Computed values

Compound & Symmetry & Case & Method & Remark & Result & measured \\
\hline
Sc2Si4O11 & #2 & under an applied pressure of 6 GPa & PET-MAD-S 1.6+D3(BJ) (machine-learned potential) & - & atomic volume 12.9 Å³ per atom & - \\
Y8ON & #5 & ε_biax = +3% in the (010) plane, all other strains zero & AM05 & - & theoretical band gap 0.00 eV & - \\
Rb2CuPo2 & #72 & - & optB88-vdW & - & atomic volume 39.7 Å³ per atom & - \\
Hg3HfSe2Br6 & P21/c & - & hybrid DFT (HSE06) & - & theoretical band gap 3.08 eV & - \\
ordered Hf1.5Ti0.5Au3 & #38 & - & PET-OMat-S (machine-learned potential) & without LO-TO splitting & highest phonon wavenumber at q = 0 (without LO–TO splitting) 177 cm^-1 & - \\
CuCa2GaTe4 & #121 & - & DFT (r2SCAN) & - & CBM effective mass 0.20 m₀ & - \\
Sc2Te & #164 & lattice parameters set to Sc2Se values & r2SCAN+rVV10 & - & theoretical band gap 0.00 eV & - \\
MoTi3S4Se4 & #156 & - & rev-vdW-DF2 & - & crystal density 4.696 g/cm3; average nearest-neighbor distance ⟨d_NN⟩ 2.473 Å; lattice parameter a 3.399 Å; c lattice constant 24.16 Å; mean distance between the titanium site and the 6 closest atoms 2.497 Å & - \\
HfPt2S6 & P-31m & - & rev-vdW-DF2 & - & theoretical band gap 0.94 eV & - \\
Ba4SbBr5 & #12 & - & SevenNet-l3i5 (machine-learned potential) & - & atomic volume 42.8 Å³ per atom & - \\
Cs2KHfOF5 & #107 & - & DFT (r2SCAN) & - & C33 70.26 GPa; C44 15.75 GPa; isotropic Poisson ratio (VRH) 0.285; v_L (polycrystal) 3.549 km s⁻¹; S-wave velocity of the polycrystalline material 1.946 km s⁻¹; θ_D^el 238.9 K & - \\
TiAgCu2 & Pmm2 & on the lattice of CoAgCu2 & r2SCAN+rVV10 & doubtful & electronic density of states near the Fermi level (within about 0.2 eV) 0.370 states/eV per atom & - \\
Sn2GeSe3 & #15 & - & DFT (r2SCAN) & - & ΔH_f -0.31 eV atom⁻¹ & - \\
N & C2/m & - & HSE06+D3 & - & theoretical min. direct gap 9.711 eV & N2 (Pa-3): optical gap 8.5 eV (film, 6 K, VUV absorption) \\
1T-zirconium ditelluride & - & - & HSE06+D3(BJ) & - & electronic density of states near the Fermi level (within about 0.2 eV) 0.135 states/eV per atom & - \\
Cs4Ca4AsPSb2 & Aem2 & - & DFT (r2SCAN) & - & atomic volume 40.1 Å³ per atom & - \\
ordered In0.25Al0.75P & #139 & - & DFT (PBEsol) & - & crystal density 3.865 g/cm3; average nearest-neighbor distance ⟨d_NN⟩ 2.530 Å; lattice parameter a 5.157 Å; c lattice constant 10.33 Å; mean distance between the phosphorus site and the 6 closest atoms 2.581 Å & - \\
LaY2Ni4Zn2 & #12 & - & DFT (r2SCAN) & - & atomic volume 18.1 Å³ per atom & - \\
FeCo3Pd & #1 & atomic ordering with P1 symmetry & MACE-MPA-0 (machine-learned potential) & - & atomic volume 12.2 Å³ per atom & - \\
SrMg2Au2Pb2 & #166 & - & rSCAN & - & electronic density of states near the Fermi level (within about 0.2 eV) 0.287 states/eV per atom & - \\
B2AsSb & #160 & - & DFT (r2SCAN) & - & ΔH_f 0.17 eV atom⁻¹ & - \\
W2ReSSe5 & #8 & biaxial ε_∥ = -1.5%, (001) plane & r2SCAN+D3(BJ) & - & electronic density of states near the Fermi level (within about 0.2 eV) 0.381 states/eV per atom; strain-induced change in total energy 4.654 meV per atom; average in-plane stress (σ_xx + σ_yy)/2 (tensile > 0) -2.762 GPa & - \\
CrFe3Te4 & #215 & ε_biax = -3% in the (001) plane, all other strains zero & CHGNet 0.3.0 (machine-learned potential) & - & strain-induced change in total energy 12.33 meV per atom; average in-plane stress (σ_xx + σ_yy)/2 (tensile > 0) -2.976 GPa & - \\
ordered Ta1.5Nb0.5SnS6 & #1 & - & DFT (PBEsol) & - & crystal density 5.270 g/cm3; average nearest-neighbor distance ⟨d_NN⟩ 2.353 Å; lattice parameter a 6.068 Å; unit-cell parameter b 6.537 Å; c lattice constant 10.31 Å; average first-shell bond length around the S site 2.445 Å & - \\
carbon dioxide-III & - & - & HSE06+D3 & doubtful: two programs disagree under rVV10 & lattice parameter a 5.580 Å; unit-cell parameter b 4.971 Å & - \\
C2H2N6O4 & P21/c & at 6 GPa & HSE06+D3(BJ) & - & lowest zone-center optical phonon frequency (negative if imaginary) 49.54 cm^-1 & - \\
oxygen & #92 & under an applied pressure of 2 GPa & rVV10 & doubtful & lattice parameter a 3.683 Å; average nearest-neighbor distance ⟨d_NN⟩ 1.227 Å; shortest O nearest-neighbour distance 1.227 Å; maximum distance from O to its first-shell neighbors 1.227 Å; (V − V_0)/V_0 -18.70 % & - \\
Zr3PO & #148 & R-3 configuration, 25% heteroatomic pairs & DFT (r2SCAN) & - & electronic density of states near the Fermi level (within about 0.4 eV) 0.418 states/eV per atom & - \\
ordered MgSn0.5Si0.5N2 & #121 & - & TPSS & - & CBM effective mass 0.22 m₀ & - \\
CH4N2Se & Pmc21 & on the lattice of CH4N2S & PBEsol+D3(BJ) & doubtful: a control may not isolate what it is meant to, or may not be quite as described & direction-averaged hole mass m_h (harmonic mean) 0.950 m₀ & - \\
BaZnSb2 & I4/mmm & on the lattice of BaZnBi2 & hybrid DFT (HSE06) & - & electronic density of states near the Fermi level (within about 0.2 eV) 0.098 states/eV per atom & - \\
Cu3ZnAl2 & #71 & - & SCAN+rVV10 & - & electronic density of states near the Fermi level (within about 0.4 eV) 0.177 states/eV per atom & - \\